DFT results

Compound & Symmetry & Case & Method & Remark & Result & expt. \\
\hline
MnSbSe₂I & #12 & spins ferromagnetic & PBE & - & magnetic moment per atom 1.0 μB/atom & - \\
InGaS₃ & #148 & +0.75% uniaxial strain along [0001] & PBE & - & average transverse strain -0.174 % & - \\
arsenic(III) iodide (AsI₃) & #148 & -1.6% uniaxial strain along [1-100] & r2SCAN+D3(BJ) & doubtful & lattice constant c 20.69 angstrom; average nearest-neighbor distance 2.674 angstrom; shortest As–X distance (X in the first shell) 2.673 angstrom; d_max from As to its first coordination shell 3.192 angstrom & unstrained AsI3 (DO5, R-3): a = 7.19, c = 21.38 Å \\
AgCuAl & #156 & at 3 GPa & r2SCAN & - & N(E) within ~0.2 eV of EF 0.288 states/eV per atom; ⟨vF⟩ 9.518 10⁵ m/s & - \\
BiSbS₃ & #5 & +1% biaxial strain in the (001) plane & PBEsol & - & electron band mass 0.32 m0 & - \\
Pb₃SnSeTe₃ & #123 & -1% uniaxial strain along [110] & GFN1-xTB (tight binding) & - & strain-induced change in total energy 2.897 meV/atom; uniaxial normal stress (compression negative) -3.371 GPa & - \\
ScAlO3 & R3m & - & MACE-MPA-0 (machine-learned potential) & - & mean atomic volume 11 Å^3/atom & ScAlO3 (Pnma): volume = 9.30 Å³/atom (293 K, diffraction) \\
HfTa2Nb3C6 & Cm & +3% biaxial strain in the (100) plane, other dimensions held & PET-MAD-S 1.6 (machine-learned potential) & - & strain-induced change in total energy 35.65 meV/atom; avg. in-plane stress (+ = tension) 16.30 GPa & - \\
SnGe7C4 & Cm & - & PBEsol & - & enthalpy of formation 0.5 eV atom⁻¹ & - \\
fcc elemental silver & - & - & EAM (force field) & - & GH 29.86 GPa; E_VRH 81.77 GPa; elastic modulus C11 124.8 GPa; elastic modulus C12 93.83 GPa; elastic modulus C44 46.28 GPa; polycrystalline Poisson's ratio ν (Hill average) 0.369 & shear modulus = 28 GPa (fcc), Young's modulus = 83 GPa (polycrystal, annealed, commercial purity), C11 = 124 GPa (single crystal, 300 K), C12 = 93.4 GPa (A1, single crystal, 298 K, adiabatic), C44 = 44 GPa (fcc, single crystal), Poisson's ratio = 0.37 (fcc, 298 K) \\
CuZnCr₄O₈ & #119 & +1.2% biaxial strain in the (100) plane & PBEsol & - & lattice constant c 8.122 angstrom; density 5.451 g/cm^3; average nearest-neighbor distance 1.959 angstrom; shortest Zn–X distance (X in the first shell) 1.960 angstrom; d_max from Zn to its first coordination shell 1.968 angstrom & - \\
MgB₂H₈ & #164 & - & PBE0@PBE & - & computed Eg (direct) 6.870 eV & - \\